Dy2Be2GeO7 (P-421m): calculated and measured properties

Volume
- experiment: 11.06 Å³/atom (diffraction)
- calculated, r²SCAN: 10.85 Å³/atom